DFT results

## anatase TiO2 (I4_1/amd), -2% (110) biaxial strain
DFT-PBEsol results
volume: 11.1 Å³/atom
observed: unstrained TiO2 (I41/amd): volume = 11.37 Å³/atom (298 K, diffraction)

## SrAu2As2 (P4/nmm)
DFT-PBEsol results
volume: 21.6 Å³/atom